DFT results

IrTaSi (#62); r2SCAN+rVV10; volume 14.6 Å³ per atom; vs experiment: volume 14.64 Å³/atom (diffraction)
Fe6VGe (#123); r2SCAN; shear modulus of elasticity 88 GPa; E 227 GPa
Cd2P2O7 (#15); DD-r2SCANH with spin-orbit coupling; difference between the lowest direct and fundamental band gaps (E_dir − Eg) in DD-r2SCANH 0.29 eV
CaLiN (#62); r2SCAN; bulk elastic modulus 75 GPa
AgP15 (#2), (1-13) surface plane; r2SCAN+rVV10; surface formation energy 0.22 J/m^2
Sn2Gd (#63), (131) surface plane; r2SCAN; non-dissociative NH3 adsorption energy with the r2SCAN functional -1.08 eV
Au6Pd (#166); PBEsol; net magnetic moment μ 0.00 μ_B/atom
AlIn2Sb3 (#119), interstitial Cu; the study of a defect (r2SCAN+rVV10, against HSE06's band edges); defect formation energy at mid-gap under the most favorable growth conditions 1.34 eV; interstitial E_f at EF = Eg/2 (elemental chemical potential) 1.23 eV
NiGd2O4 (#139); r2SCAN+U+rVV10; shear modulus of elasticity 75 GPa; E 197 GPa
AlB2-type ZrB2; r2SCAN+rVV10; enthalpy of formation -1.08 eV per atom; vs experiment: formation enthalpy -322.59 kJ/mol (298 K)
Mo3GdBaKO12 (#5); HSE06; theoretical smallest direct gap 5.12 eV
MgIn2SnN4 (I-42m); DD-r2SCANH with spin-orbit coupling; difference between the lowest direct and fundamental band gaps (E_dir − Eg) in DD-r2SCANH 0.00 eV
Co2Y2O7 (#227), (100) surface plane; r2SCAN (remark: on (100), next to O and Y); r²SCAN barrier height ΔE‡ for dissociating adsorbed H2 0.40 eV; H2 dissociation barrier starting from the gas-phase molecule at the r2SCAN level 0.25 eV; r2SCAN transition-state energy for H2 dissociation 0.25 eV
TiGeSi (#63), (131) surface plane, slab: large; RPBE; OH adsorption energy (RPBE) -0.921 eV
Tc2MoTi (#225), (221) surface plane; r2SCAN+rVV10; work function 4.14 eV
SrGd2BeO5 (Pna21); r2SCAN (remark: the magnetic order is undecided); net magnetic moment μ 0.00 μ_B/atom